Computed values

Calculations on EuIrGe3 [I4mm] with optB88-vdW yield a mean atomic volume of 20.2 Å³ per atom. Calculations on monoclinic NaSbS₂ with B3LYP yield a mean atomic volume of 26.3 Å³ per atom. In experiments on NaSbS2 (P-1), the volume is 23.95 Å³/atom (diffraction). Calculations on Bi4GeTe7 [P-3m1] with optB86b-vdW yield a mean atomic volume of 33.3 Å³ per atom. With DFT (LDA), we obtain for fcc Sr a mean atomic volume of 48.6 Å³ per atom. When it is measured, the volume is 56.32 Å³/atom (diffraction). Calculations on Ni₃TeO₆ [R3] with HSE06+D3 (remark: D3 may have made this false) yield a mean atomic volume of 10.2 Å³ per atom. Experiment gives it a volume of 10.37 Å³/atom (292 K, diffraction). Calculations on BaHo2CuO5 [Pnma] with revPBE+D3 yield a mean atomic volume of 13.5 Å³ per atom. When BaHo2CuO5 (Pnma) is measured, the volume is 13.67 Å³/atom (diffraction). Calculations on Li₂Mo₂O₁₁Se₂ [Pmn2₁] with B3LYP yield a mean atomic volume of 13.6 Å³ per atom. With rVV10, we obtain for alpha-NbO₂ a mean atomic volume of 12.1 Å³ per atom. Experiment gives it a volume of 11.59 Å³/atom (diffraction). Calculations on Cu [Fm-3m] with DFT (LDA) yield a mean atomic volume of 10.9 Å³ per atom. Experiment gives it a volume of 11.79 Å³/atom (293 K, diffraction). With vdW-DF2, we obtain for tetragonal YLiF₄ a mean atomic volume of 12.6 Å³ per atom. Experimentally, it has a volume of 11.93 Å³/atom (diffraction). Calculations on Ir₂Ho [Fd-3m] with revTPSS yield a mean atomic volume of 17.4 Å³ per atom. In experiments on Ir2Ho (Fd-3m), the volume is 17.51 Å³/atom (diffraction). Calculations on VCu₂RbS₄ [Ama2] with DFT-PBEsol yield a mean atomic volume of 22.1 Å³ per atom. Measurements on it find a volume of 22.71 Å³/atom (293 K, diffraction).